LiBaBiICl$_{5}$ in P1
functional: DFT-PBEsol
remark: doubtful
direction-averaged hole mass m$_{h}$ (harmonic mean): 1.977 mₑ

dinickel orthosilicate in Fd$\bar{3}$m, (001) in-plane biaxial strain of +2%
functional: DFT-r2SCAN
magnetic moment per atom: 0.6 μ_B/atom

Y$_{2}$ScInN$_{4}$ in Cmmm
functional: DFT (LDA)
calculated E$_{g}$^dir: 0.717 eV

Na2O in Pnma
functional: DFT-r2SCAN
average volume per atom: 13 Å³/atom
observed: Na2O (Fm-3m): volume 14.25 Å³/atom (diffraction)

MgScIr$_{4}$ in F$\bar{4}$3m, uniaxial [111] strain of -0.5%
functional: r²SCAN+SOC
calculated bandgap: 0.0 eV

elemental fluorine in I$\bar{4}$3m
functional: HSE06+D3
CBM effective mass: 1.75 mₑ

ordered Ta$_{0.5}$Nb$_{0.5}$Ir$_{5}$ in C2/m
functional: DFT-PBEsol
elastic-constant Debye temperature T$_{D}$: 438.1 K

CeNF in R$\bar{3}$m, strained +3.6% in shear between [1$\bar{1}$00] and [0001]
functional: DFT-HSE06
⟨d$_{NN}$⟩: 2.311 angstrom
smallest first-neighbour distance of fluorine: 2.496 angstrom
distance from F to its farthest first-shell neighbor: 2.850 angstrom

Zr3Ta3Ir2 in Pmm2
functional: DFT-r2SCAN
formation energy: -0.5 eV/atom

TiHf2VO8 in C222, +1% biaxial strain in the (100) plane
functional: HSE12
magnetic moment per atom: 0.1 μ_B/atom

trilead tetraoxide in P4$_{2}$/mbc, (100) in-plane biaxial strain of +2%
functional: DFT-HSE06
calculated bandgap: 2.0 eV
observed: unstrained Pb3O4 (red lead, P42/mbc): band gap 2.25 eV

TiIr$_{7}$ in Fm$\bar{3}$m
functional: GFN1-xTB (tight binding)
frequency of the lowest Γ-point optical mode (negative values denote imaginary frequencies): 82.74 1/cm

MnRuFeAl in F$\bar{4}$3m
functional: optPBE-vdW
remark: not the ground state; without LO-TO splitting
highest Γ-point phonon frequency: 341 1/cm

Mg$_{2}$VPN$_{4}$ in Fmm2
functional: optB86b-vdW
magnetic moment per atom: 0.0 μ_B/atom

La$_{6}$Bi$_{3}$PSe$_{2}$ in C2/m
functional: MACE-MPA-0 (machine-learned potential)
average volume per atom: 32 Å³/atom

AgZn$_{2}$GaSe$_{4}$ in Pm
functional: DFT-PBEsol
calculated bandgap: 0.0 eV

β-tellurium(VI) oxide, uniaxial [0001] strain of -2.4%, laterally clamped
functional: TPSSh
calculated E$_{g}$^dir: 2.784 eV

K$_{3}$RbCdP$_{2}$ in R3m
functional: DFT-PBEsol
CBM effective mass: 0.27 mₑ

SrPb4Se4S in Immm, -1% biaxial strain in the (100) plane
functional: DFT-PBEsol
E$_{strained}$ − E$_{unstrained}$: 1.870 meV atom⁻¹
mean in-plane stress σ$_{∥}$ (positive = tensile): -1.037 GPa

CoPtAgAl3 in I4/mmm
functional: PET-OMat-S (machine-learned potential)
frequency of the lowest Γ-point optical mode (negative values denote imaginary frequencies): 60.18 1/cm

MgCu$_{3}$ in Pmmn
functional: DFT-PBEsol
frequency of the lowest Γ-point optical mode (negative values denote imaginary frequencies): 96.54 1/cm
reflectance R at λ = 589 nm: 81.87 %
k at 589 nm: 4.012
n at 193 nm: 0.890
k at 193 nm: 1.515

Mg$_{3}$Pd$_{4}$Cd$_{2}$ in P$\bar{3}$m1
functional: DFT-HSE06
formation energy: -0.7 eV/atom

Mg2Zn2TeS3 in Cm
functional: LDA+U
CBM effective mass: 0.17 mₑ

TiTaCo$_{4}$Ni$_{2}$ in Pmm2
functional: EAM (force field)
frequency of the lowest Γ-point optical mode (negative values denote imaginary frequencies): 121.0 1/cm